DFT results

Q: What does HSE give for Hf2N2Te in P42/nmc?
A: The calculated smallest direct band-gap energy Eg,dir is 2.09 eV and the calculated electronic band gap Eg with SOC included is 1.96 eV.

Task: estimate the HSE result for Li3Sr2CuSi2O8 in P21212.
Answer: calculated VBM–CBM gap 3.7 eV

Task: estimate the r²SCAN result for IrCu2Zn in R3m.
Answer: ρ_calc 12.42 g/cc, decomposition energy (negative if stable) 96 meV/atom, cohesive energy of the solid 4.11 eV atom⁻¹ and density of states at the Fermi level 0.56 per eV per atom

Q: What does HSE give for SrLa7Ti8Sb8O48 in P1?
A: The calculated VBM–CBM gap is 1.9 eV.

Task: estimate the r2SCAN+rVV10 result for the (010) surface of BaSrZrWO4N2 in Cc.
Answer: semi-local DFT ionization potential (IP) 1.52 eV and semilocal electron affinity χ = E_vac − EC -0.01 eV

Task: estimate the the study of doping limits (r2SCAN, against HSE06's band edges) result for Zn4PSeSBr in I-4.
Answer: E_pin(p-type) − E_VBM 1.12 eV, depth of the n-type pinning level below the bottom of the conduction band 1.02 eV and lesser of the p-type doping limit above EV and the n-type doping limit below EC 1.02 eV

Task: estimate the r2SCAN+U result for NaCrMo2O8 in C2/c.
Answer: formation energy from the elements -2.1 eV atom⁻¹

Task: estimate the r²SCAN result for Hf9C6Sb2 in C2/m.
Answer: ρ_calc 11.55 g/cc, decomposition energy (negative if stable) 36 meV/atom, cohesive energy of the solid 7.27 eV atom⁻¹ and density of states at the Fermi level 0.33 per eV per atom

Q: What does a learned potential, on slabs that it relaxed and DFT didn't give for Ba4IrO6 in R-3c?
A: The average surface energy of the equilibrium crystal shape from slabs relaxed with a machine-learned potential rather than DFT is 0.94 J/m², the percentage area of the dominant form in the equilibrium habit, from slabs optimised with a machine-learned interatomic potential and not DFT is 44 %, the Wulff shape flatness (MLIP-relaxed slabs, no DFT relaxation) is 1, the elongation of the Wulff polyhedron based on surface slabs relaxed by a machine-learned force field instead of DFT is 1.36 and the sphericity Ψ of the Wulff construction from slabs optimized with a machine-learned interatomic potential and not with DFT is 0.93.

Q: What does r²SCAN give for ZrPd6Sn (111) in Fm-3m?
A: The surface formation energy is 1.5 J/m².

Experiment gives Ca3WO6 (P21/c) a formation enthalpy of -2930 kJ/mol, or -3.04 eV/atom (298 K, thermochemical tables).
Q: What does r2SCAN+rVV10 give for double perovskite Ca3WO6?
A: The formation energy from the elements is -3.1 eV atom⁻¹.

Q: What does HSE give for delafossite LaCuO2 in R-3m?
A: The calculated VBM–CBM gap is 3.9 eV.